Simulation summary

A sheet of InGaSeTe was studied in PBE+D3(BJ), where its lattice parameter a equals 4.054 Å, its mean nearest-neighbor separation equals 2.648 Å and its height difference Δz between the highest and lowest atoms equals 5.203 Å.

Within GGA-PBEsol, Ga3Sb2As (space group P-4m2) is found to have an enthalpy of formation of -0.2 eV per atom.

Within WC, CaMg2Bi2 (space group P-3m1) is found to have a cell volume per atom of 30 Å³ per atom. Experimentally, it has a volume of 29.57 Å³/atom (173 K, diffraction).

Hf4CN3 (space group C2/m) was studied in r²SCAN, where its enthalpy of formation equals -1.8 eV per atom.

Within rSCAN, MgZnCd2Te4 (space group Pmm2) (1 + 1 superlattice) is found to have an average electron effective mass of 0.13 m0.

ScGaAlN3 (space group I4mm) was studied in PET-OMat-S (machine-learned potential), where its second-order elastic constant C44 equals 180.9 GPa, its max. Γ phonon freq. (computed cell) equals 698.8 cm-1, its νH equals 0.223, its longitudinal wave velocity of the polycrystalline aggregate equals 8.885 km s⁻¹, its vt (polycrystal) equals 5.303 km s⁻¹ and its Debye temperature ΘD from the average sound velocity equals 809.8 K.

In2GaAlAs4 (space group P-4m2) was studied in r²SCAN, where its enthalpy of formation equals -0.4 eV per atom.

Within PBE+D3(BJ), a free-standing 2D crystal of Sb2SeTe2 (double layer, no relative rotation, selenium above deeper-lying tellurium) (remark: doubtful) is found to have an ionization energy of 4.4 eV.

Within GGA-PBEsol, ZnCdC2O6 (space group R-3) ((1,1) superlattice) is found to have an orientationally averaged effective hole mass (harmonic average) of 1.684 m0.

Within GGA-PBEsol, InGaAlAs3 (space group Pc) ((2,2) superlattice) is found to have an enthalpy of formation of -0.3 eV per atom.

A free-standing 2D crystal of BiSbTe3 (180°-twisted bilayer, Te-on-Bi stacking) was studied in PBE+D3(BJ), where its interlayer binding energy of the bilayer equals 0.420 J m⁻².

Within GGA-PBEsol, cubic Laves phase CaIr2 is found to have an enthalpy of formation of -0.4 eV per atom.